| Formula | Symmetry | Case | Theory | Remark | Result | observed |
|---|---|---|---|---|---|---|
| monoclinic Ge3Si8C | Cm | [100] axis strained uniaxially by -1.5% | DFT-r2SCAN | - | lattice parameter along the a axis 8.752 Å; b-axis lattice constant 3.771 Å; c-axis lattice parameter 14.97 Å; ρ 3.192 g/cm³; average nearest-neighbor distance 2.219 Å; d_min(C–first shell) 1.944 Å | - |
| cubic potassium bismuthide | Fm-3m | 2 GPa | DFT-PBEsol | - | lattice parameter along the a axis 8.214 Å; ρ 3.910 g/cm³; average nearest-neighbor distance 3.557 Å | K3Bi (hexagonal, P63/mmc) at ambient pressure: density 2.98 g/cm³ (calculated density) |
| orthorhombic IrNiGe2 | Pmn2_1 | - | DFT-PBEsol | - | lattice parameter along the a axis 3.582 Å; b-axis lattice constant 5.331 Å; c-axis lattice parameter 6.038 Å; ρ 11.41 g/cm³; average nearest-neighbor distance 2.404 Å; d_min(Ge–first shell) 2.400 Å | - |
| trigonal SiSn | P3m1 | 4 GPa | DFT-PBE | - | lattice parameter along the a axis 4.157 Å; c-axis lattice parameter 13.88 Å; ρ 4.696 g/cm³; average nearest-neighbor distance 2.489 Å; average distance from the Sn site to its 4 nearest neighbors 2.671 Å | - |
| Ti2NbN3 | C2/m | - | DFT-PBEsol | - | lattice parameter along the a axis 15.65 Å; b-axis lattice constant 3.010 Å; c-axis lattice parameter 5.244 Å; ρ 6.572 g/cm³; average nearest-neighbor distance 2.113 Å; conventional unit-cell parameter β 109.4 deg | - |
| Ta2WMoC4 | Amm2 | -1.5% biaxial strain in the (010) plane | DFT-r2SCAN | - | lattice parameter along the a axis 2.927 Å; b-axis lattice constant 5.735 Å; c-axis lattice parameter 10.16 Å; ρ 13.43 g/cm³; average nearest-neighbor distance 2.185 Å; d_min(C–first shell) 2.170 Å | - |
| β-germanium tetrabromide | - | - | r2SCAN+D3(BJ) | - | lattice parameter along the a axis 10.13 Å; b-axis lattice constant 6.745 Å; c-axis lattice parameter 10.25 Å; ρ 3.806 g/cm³; average nearest-neighbor distance 2.281 Å; conventional unit-cell parameter β 102.2 deg | a = 10.183, b = 6.779, c = 10.292 Å (single crystal, 93 K, single-crystal X-ray diffraction, on the paper's own axes) |
| orthorhombic V2Mn3Ga6 | Pmmn | - | DFT-PBE | - | lattice parameter along the a axis 5.215 Å; b-axis lattice constant 8.417 Å; c-axis lattice parameter 7.388 Å | - |
| monoclinic V7PbO12 | C2/m | - | PBE+U | - | lattice parameter along the a axis 10.69 Å; b-axis lattice constant 7.631 Å; c-axis lattice parameter 7.605 Å; conventional unit-cell parameter β 134.5 deg | - |
| Na2Hf2O5 | P4/mmm | - | DFT-PBE | - | lattice parameter along the a axis 3.996 Å; c-axis lattice parameter 8.126 Å; ρ 6.179 g/cm³; average nearest-neighbor distance 2.174 Å | - |
| NbCoCu | Imma | -2.4% uniaxial strain along [001] | DFT-r2SCAN | - | lattice parameter along the a axis 4.771 Å; b-axis lattice constant 4.886 Å; c-axis lattice parameter 6.827 Å; ρ 8.989 g/cm³; average nearest-neighbor distance 2.530 Å; d_min(Nb–first shell) 2.790 Å | - |
| rhombohedral GeSb2Se2Te2 | R-3m | - | DFT-r2SCAN | - | lattice parameter along the a axis 4.153 Å; c-axis lattice parameter 38.35 Å; ρ 6.341 g/cm³; average nearest-neighbor distance 2.907 Å; d_min(Ge–first shell) 2.813 Å; longest Ge bond length in the first coordination shell 2.813 Å | - |
| trigonal Hf3V3Al6C10 | P-3m1 | ε_biax = -2.25% in the (0001) plane | DFT-PBEsol | - | lattice parameter along the a axis 3.181 Å; c-axis lattice parameter 26.28 Å; ρ 6.995 g/cm³; average nearest-neighbor distance 2.033 Å; d_min(Hf–first shell) 2.232 Å; longest Hf bond length in the first coordination shell 2.379 Å | - |
| MgTa2O6 | P42/mnm | at 12 GPa | DFT-PBEsol | - | lattice parameter along the a axis 4.629 Å; c-axis lattice parameter 9.058 Å; ρ 8.251 g/cm³; average nearest-neighbor distance 1.968 Å; d_min(Ta–first shell) 1.959 Å; longest Ta bond length in the first coordination shell 1.976 Å | MgTa2O6 (trirutile, P42/mnm) at ambient pressure: a = 4.713, c = 9.187 Å |
| Rb2Ni3MnF12 | R-3m | - | PBE+U | - | lattice parameter along the a axis 7.248 Å; c-axis lattice parameter 18.27 Å | - |
| K2NiF4-type distrontium ruthenate | - | ε_biax = -2.4% in the (001) plane | DFT-PBE | - | lattice parameter along the a axis 3.789 Å; c-axis lattice parameter 13.11 Å; ρ 6.005 g/cm³; average nearest-neighbor distance 2.128 Å; d_min(Ru–first shell) 1.894 Å; longest Ru bond length in the first coordination shell 2.123 Å | unstrained Sr2RuO4 (K2NiF4 type, I4/mmm): a = 3.87, c = 12.74 Å, density 5.911 g/cm³ |
| monoclinic SnSiO4 | P2 | ε_biax = +2.4% in the (010) plane | DFT-PBEsol | - | lattice parameter along the a axis 5.877 Å; b-axis lattice constant 5.144 Å; c-axis lattice parameter 8.603 Å; ρ 4.079 g/cm³; average nearest-neighbor distance 1.721 Å; d_min(Si–first shell) 1.625 Å | - |
| triclinic Ge6STe5 | P1 | ε_biax = +1.5% in the (001) plane | DFT-PBEsol | - | lattice parameter along the a axis 4.255 Å; b-axis lattice constant 7.240 Å; c-axis lattice parameter 10.73 Å; ρ 5.997 g/cm³; average nearest-neighbor distance 2.707 Å; d_min(Ge–first shell) 2.502 Å | - |
| trigonal InGa7Se7S | P3m1 | [11-20] axis strained uniaxially by +1% | PBE+D3(BJ) | - | lattice parameter along the a axis 3.791 Å; c-axis lattice parameter 31.95 Å; ρ 4.930 g/cm³; average nearest-neighbor distance 2.477 Å; d_min(Se–first shell) 2.484 Å; longest Se bond length in the first coordination shell 2.494 Å | - |
| trigonal HfSi5C5Sn | P3m1 | 15 GPa | DFT-PBEsol | - | lattice parameter along the a axis 3.067 Å; c-axis lattice parameter 17.59 Å; ρ 5.769 g/cm³; average nearest-neighbor distance 1.924 Å; d_min(Si–first shell) 1.806 Å; longest Si bond length in the first coordination shell 1.883 Å | - |
| orthorhombic In4P2AsSb | Pmm2 | - | DFT-PBE | - | lattice parameter along the a axis 4.376 Å; b-axis lattice constant 4.376 Å; c-axis lattice parameter 12.36 Å; ρ 5.036 g/cm³; average nearest-neighbor distance 2.656 Å; d_min(Sb–first shell) 2.812 Å | - |
| tetragonal LiBi | P4/mmm | - | DFT-PBEsol | - | lattice parameter along the a axis 3.331 Å; c-axis lattice parameter 4.163 Å; ρ 7.763 g/cm³; average nearest-neighbor distance 3.143 Å; d_min(Li–first shell) 3.143 Å; longest Li bond length in the first coordination shell 3.331 Å | a = 4.75 Å (L1_0, face-centred tetragonal cell), density 7.43 g/cm³ (tetragonal, X-ray) |
| FeB-type manganese monoboride | - | - | DFT-PBEsol | - | lattice parameter along the a axis 5.365 Å; b-axis lattice constant 2.962 Å; c-axis lattice parameter 4.073 Å; ρ 6.747 g/cm³; average nearest-neighbor distance 1.969 Å; d_min(B–first shell) 1.798 Å | a = 5.56, b = 2.977, c = 4.145 Å (diffraction, on the paper's own axes), density 6.12 g/cm³ (288 K) |
| WB4 | Immm | +1.5% biaxial strain in the (001) plane | DFT-PBEsol | - | lattice parameter along the a axis 3.002 Å; b-axis lattice constant 5.026 Å; c-axis lattice parameter 5.754 Å; ρ 8.688 g/cm³; average nearest-neighbor distance 1.870 Å; d_min(B–first shell) 1.786 Å | unstrained WB4 (P63/mmc): density 10.158 g/cm³ |
| rhombohedral PdSnSb2 | R3m | - | DFT-PBEsol | - | lattice parameter along the a axis 4.237 Å; c-axis lattice parameter 23.11 Å; ρ 6.500 g/cm³; average nearest-neighbor distance 2.651 Å; d_min(Pd–first shell) 2.587 Å; longest Pd bond length in the first coordination shell 2.614 Å | - |
| K5VO4 | Pmmn | - | PBE+U | - | lattice parameter along the a axis 7.999 Å; b-axis lattice constant 8.366 Å; c-axis lattice parameter 6.260 Å | - |
| rhombohedral V3MoO6 | R3 | - | DFT-PBE | doubtful | lattice parameter along the a axis 4.855 Å; c-axis lattice parameter 14.85 Å; ρ 5.666 g/cm³; average nearest-neighbor distance 1.974 Å; d_min(Mo–first shell) 2.058 Å; longest Mo bond length in the first coordination shell 2.114 Å | - |
| orthorhombic In2AlAsSb2 | Imm2 | 1.5 GPa | DFT-r2SCAN | - | lattice parameter along the a axis 4.374 Å; b-axis lattice constant 13.22 Å; c-axis lattice parameter 6.196 Å; ρ 5.329 g/cm³; average nearest-neighbor distance 2.598 Å; d_min(Al–first shell) 2.519 Å | - |
| NaCl-type tin monoselenide | - | - | DFT-r2SCAN | - | lattice parameter along the a axis 6.016 Å; ρ 6.031 g/cm³; average nearest-neighbor distance 3.008 Å | a = 6.02 Å (cF8); SnSe (orthorhombic, Pnma): density 6.179 g/cm³ (300 K) |
| rock salt hafnium nitride | Fm-3m | - | DFT-PBEsol | - | lattice parameter along the a axis 4.497 Å; ρ 14.06 g/cm³; average nearest-neighbor distance 2.248 Å | a = 4.52 Å (fcc), density 13.84 g/cm³ (fcc, theoretical density) |
| tetragonal BaAl4 | I4/mmm | ε_biax = +4.5% in the (001) plane | DFT (LDA) | - | lattice parameter along the a axis 4.678 Å; c-axis lattice parameter 10.76 Å; ρ 3.458 g/cm³; average nearest-neighbor distance 2.849 Å; d_min(Ba–first shell) 3.560 Å; longest Ba bond length in the first coordination shell 3.565 Å | unstrained BaAl4 (I4/mmm): density 3.54 g/cm³ (X-ray density); unstrained BaAl4 (body-centred tetragonal, I4/mmm): a = 4.54, c = 11.16 Å |
| α-silver orthovanadate | - | ε_biax = +3% in the (001) plane | DFT-r2SCAN | - | lattice parameter along the a axis 10.38 Å; b-axis lattice constant 5.137 Å; c-axis lattice parameter 9.966 Å; ρ 6.117 g/cm³; average nearest-neighbor distance 1.904 Å; d_min(O–first shell) 1.714 Å | Ag3VO4 (C2/c): a = 10.176, b = 4.978, c = 10.214 Å (single crystal, 100 K, single-crystal X-ray diffraction, on the paper's own axes) |